First-principles data

We ran r2SCAN+rVV10 on SnGeSe2 (Pmn2_1, No. 31) (+1% [100] uniaxial strain) and found that its V/N is 25 A^3/atom. We ran PBEsol on InPbSb (P6_3mc, No. 186) (ε_biax = -1.5% in the (0001) plane) and found that its V/N is 30 A^3/atom. When Rb2FeF5 (P4/mmm, No. 123) (+1.5% [001] uniaxial strain) is calculated with PBEsol, the V/N is 19 A^3/atom. In the lab, unstrained Rb2FeF5 (Pnma) shows a volume of 16.48 Å³/atom (diffraction). When Cu3LaAs2 (P-3m1, No. 164) is calculated with r2SCAN+D3(BJ), the V/N is 17 A^3/atom. When SnPtS3Te (P3m1, No. 156) (-1.6% [11-20] uniaxial strain) is calculated with rev-vdW-DF2, the V/N is 23 A^3/atom. We ran CHGNet 0.3.0+D3(BJ) (machine-learned potential) on C7H7Cl2CuN7 (P-1, No. 2) (pressurized to 3 GPa) and found that its V/N is 9 A^3/atom. Experimentally, C7H7Cl2CuN7 (P-1) at ambient pressure has a volume of 12.40 Å³/atom (173 K, diffraction). When Ti2NbSn (P42/mmc) is calculated with r2SCAN, the V/N is 18 A^3/atom. When Hf6SnBi2 (P-62m, No. 189) is calculated with mBEEF, the V/N is 22 A^3/atom. When Rh2Cu (P2/m) is calculated with PBEsol, the V/N is 13 A^3/atom. When Sn3S (Pmm2) (+2% biaxial strain in the (001) plane) is calculated with PET-OMAD-S (machine-learned potential), the V/N is 26 A^3/atom. We ran HSE06 on AlAsO4 (P1, No. 1) and found that its V/N is 16 A^3/atom. Experimentally, AlAsO4 (P3121) has a volume of 13.63 Å³/atom (293 K, diffraction). When tetragonal YNbO4 (I4_1/a, No. 88) (pressurized to 4 GPa) is calculated with r2SCAN, the V/N is 12 A^3/atom. When YNbO4 (C2/c) at ambient pressure is measured, the volume is 12.22 Å³/atom (diffraction). We ran PET-MAD-S 1.6 (machine-learned potential) on Ba2IrCuGa4 (Amm2) and found that its V/N is 23 A^3/atom. We ran OFR2 on LaPt3 (Pm-3m) and found that its V/N is 18 A^3/atom. As measured, LaPt3 (Pm-3m) has a volume of 16.91 Å³/atom (diffraction). When InAl5As3Bi3 (P3m1) is calculated with LDA, the V/N is 27 A^3/atom. When MnPd2 (Fmmm, No. 69) is calculated with PBEsol, the V/N is 14 A^3/atom.